Calculated properties

Compound & Space group & Functional & Result & experiment \\
\hline
CrLaO₃ & #167 & r2SCAN+U & largest atomic moment 2.37 μB; magnetisation 0.00 T; lead of parallel spins over the best other order -68 meV per magnetic atom & CrLaO3 (Pnma): ordered moment = 2.49 μB (powder, for Cr, neutron diffraction) \\
AlZn₃As₃ & #10 & r2SCAN+rVV10 & net moment 0.00 μB/atom & - \\
CrScBa₂N₄ & #2 & r2SCAN & volume 17.0 Å³/atom & - \\
InYBa₃Sb₄ & #19 & HSE06 & calculated band gap 1.51 eV & - \\